DFT (PBEsol) run on ordered Sc0.8In0.2N (#12) finished: mean atomic volume = 11.4 Å^3/atom
DFT (PBEsol) run on antiperovskite Mn3PdN (#221), ferromagnetic configuration finished: mean atomic volume = 11.5 Å^3/atom; vs observed: Mn3PdN (Pm-3m): volume = 12.60 Å³/atom (diffraction)
PET-MAD-S 1.6 (machine-learned potential) run on HfWTi2Si4 (#6) finished: mean atomic volume = 15.0 Å^3/atom
DFT (PBEsol) run on ordered Cd0.5Hg0.5Te0.875Se0.125 (#156), +0.8% biaxial strain parallel to (10-10) finished: mean atomic volume = 33.9 Å^3/atom
DFT-LDA run on silicon carbide (SiC) (#156) finished: mean atomic volume = 10.5 Å^3/atom; vs observed: SiC (51-layer polytype, R3m): volume = 10.34 Å³/atom (diffraction)
MS2 run on L12 Pt3Sn (#221) finished: mean atomic volume = 15.9 Å^3/atom; vs observed: volume = 16.00 Å³/atom (diffraction)
MEAM (force field) run on V3Co (#223) finished: mean atomic volume = 12.9 Å^3/atom
DFT (PBE) run on Mn3Co2O5 (#166), -2.25% biaxial strain parallel to (11-20) finished: mean atomic volume = 10.0 Å^3/atom
DFT (PBEsol) run on Hf5SiN8 (#166), at 15 gigapascals finished: mean atomic volume = 11.5 Å^3/atom
DFT (PBEsol) run on Ta4VC5 (R-3m) finished: mean atomic volume = 10.5 Å^3/atom
DFT (PBE) run on CsRbTeI6 (#216), uniaxial strain ε = +3% along [001] finished: mean atomic volume = 48.6 Å^3/atom
PET-MAD-S 1.6 (machine-learned potential) run on BaCd2CTe (#156) finished: mean atomic volume = 26.0 Å^3/atom
DFT (PBEsol) run on Al6N5As (#156) finished: mean atomic volume = 12.3 Å^3/atom
AM05 run on half-Heusler yttrium platinum antimonide finished: mean atomic volume = 23.1 Å^3/atom; vs observed: volume = 23.05 Å³/atom (diffraction)
DFT (PBEsol) run on IrSn2 (#225), at 2 gigapascals finished: mean atomic volume = 20.9 Å^3/atom; vs observed: IrSn2 (Fm-3m) at ambient pressure: volume = 21.22 Å³/atom (diffraction)
PET-OMat-S (machine-learned potential) run on rock salt scandium nitride (#225), +3% biaxial strain parallel to (001) finished: mean atomic volume = 12.0 Å^3/atom; vs observed: unstrained ScN (Fm-3m): volume = 11.39 Å³/atom (diffraction)
DFT (PBE) run on NiCu2 (#139) finished: mean atomic volume = 11.5 Å^3/atom
rev-vdW-DF2 run on W3O5Se4 (#38) finished: mean atomic volume = 22.4 Å^3/atom
PET-OMat-S (machine-learned potential) run on In7AlN7As (Pm) finished: mean atomic volume = 16.7 Å^3/atom
DFT (PBE) run on phenacite-type germanium nitride finished: mean atomic volume = 12.7 Å^3/atom
DFT (PBEsol) run on TiTaAl6 (#65), -2% biaxial strain parallel to (001) finished: mean atomic volume = 15.1 Å^3/atom
r2SCAN meta-GGA run on PbSiGe2 (P3m1), -2.25% uniaxial strain along [0001] finished: mean atomic volume = 25.9 Å^3/atom
SevenNet-l3i5 (machine-learned potential) run on L12 Fe3Pd finished: mean atomic volume = 13.0 Å^3/atom; vs observed: volume = 13.91 Å³/atom (diffraction)
DFT-LDA run on LaSbTe4 (P-6m2) finished: mean atomic volume = 33.7 Å^3/atom